Calculated properties

Within HSE, Rb2LiFeMo3O12 in Pnma is found to have a computed E$_{g}$ of 4.00 eV.

Within HSE, RbInC$_{2}$O$_{6}$ in R$\bar{3}$, no. 148 is found to have a computed E$_{g}$ of 5.34 eV.

Co$_{4}$Pr$_{2}$Ba$_{2}$O$_{11}$ in P2/m, no. 10 was studied in HSE (remark: 4f levels left out), where its computed E$_{g}$ equals 0.00 eV.

Within HSE, Sc$_{5}$CSe$_{4}$ in I4/m, no. 87 is found to have a computed E$_{g}$ of 0.00 eV.

Sc$_{2}$SiTe in R$\bar{3}$m, no. 166 was studied in HSE, where its computed E$_{g}$ equals 0.00 eV.

C$_{13}$H$_{14}$N$_{4}$S in Pc, no. 7 was studied in r2SCAN+rVV10, where its computed E$_{g}$ equals 3.21 eV.

AuV$_{2}$ in C2/m, no. 12 was studied in r²SCAN, where its computed E$_{g}$ equals 0.00 eV.

Within HSE, Ti$_{2}$K$_{2}$Se$_{5}$ in C2/c, no. 15 is found to have a computed E$_{g}$ of 1.71 eV.

Within HSE, Al$_{4}$CoZnO$_{8}$ in F$\bar{4}$3m, no. 216 is found to have a computed E$_{g}$ of 4.97 eV.

MnCdMgTe$_{3}$ in P3m1, no. 156 was studied in HSE, where its computed E$_{g}$ equals 2.48 eV.

Within HSE, PaCrPdO$_{6}$ in P$\bar{3}$1c, no. 163 is found to have a computed E$_{g}$ of 2.28 eV.

SnTiO$_{4}$ in Cm, no. 8 was studied in HSE, where its computed E$_{g}$ equals 3.67 eV.

Tm2YIn3Te6 in C2/m was studied in HSE (remark: 4f levels left out), where its computed E$_{g}$ equals 0.23 eV.

PrBS$_{3}$ in Pna2$_{1}$, no. 33 was studied in HSE (remark: 4f levels left out), where its computed E$_{g}$ equals 3.36 eV.

Within HSE, zinc orthoarsenite (Zn$_{3}$As$_{2}$O$_{6}$) in Pbam, no. 55 is found to have a computed E$_{g}$ of 4.81 eV.

Within HSE, MgFeGeO4 in Imma is found to have a computed E$_{g}$ of 2.58 eV.

InPd$_{2}$U$_{2}$ in P4/mbm, no. 127 was studied in r²SCAN, where its computed E$_{g}$ equals 0.00 eV. As measured, it has a band gap of 0 eV (a metal, no gap).

C$_{12}$H$_{14}$N$_{4}$O$_{5}$ in P$\bar{1}$, no. 2 was studied in r2SCAN+rVV10, where its computed E$_{g}$ equals 2.00 eV.

TiMnCa$_{2}$O$_{6}$ in I4/m, no. 87 was studied in HSE, where its computed E$_{g}$ equals 2.94 eV.

Within HSE, C$_{13}$H$_{15}$Cl$_{4}$NO$_{4}$ in P2$_{1}$, no. 4 is found to have a computed E$_{g}$ of 4.61 eV.

Within HSE, PdTeBr$_{2}$ in P$\bar{1}$, no. 2 is found to have a computed E$_{g}$ of 1.25 eV.

magnesium thioindate (MgIn$_{2}$S$_{4}$) in R$\bar{3}$m, no. 166 was studied in HSE, where its computed E$_{g}$ equals 2.03 eV.

Within HSE, Al$_{2}$Pb$_{3}$F$_{12}$ in P2$_{1}$/c, no. 14 is found to have a computed E$_{g}$ of 6.65 eV.

Within HSE, Sm$_{2}$PmK$_{3}$Se$_{6}$ in C2/m, no. 12 (remark: 4f levels left out) is found to have a computed E$_{g}$ of 2.64 eV.

Bi$_{2}$NaKRb$_{4}$ in P$\bar{6}$m2, no. 187 was studied in HSE, where its computed E$_{g}$ equals 0.31 eV.

Within r²SCAN, RhPt$_{2}$MgO$_{6}$ in Cmmm, no. 65 is found to have a computed E$_{g}$ of 0.00 eV.

Within HSE, BiNpO4(OH)2 in P-1 is found to have a computed E$_{g}$ of 2.45 eV.

Mn$_{3}$Gd$_{2}$Sb$_{4}$S$_{12}$ in P$\bar{1}$, no. 2 was studied in HSE, where its computed E$_{g}$ equals 1.73 eV.

Within HSE, C$_{8}$H$_{16}$CuN$_{8}$Pt in P$\bar{1}$, no. 2 is found to have a computed E$_{g}$ of 3.94 eV.

Within HSE, YSr$_{2}$NaSe$_{4}$ in P2/m, no. 10 is found to have a computed E$_{g}$ of 2.16 eV.

Within r²SCAN, Rh$_{4}$CrGe$_{2}$ in R$\bar{3}$m, no. 166 is found to have a computed E$_{g}$ of 0.00 eV.

Within HSE, Na2AgPmBr6 in R3 (remark: 4f levels left out) is found to have a computed E$_{g}$ of 4.47 eV.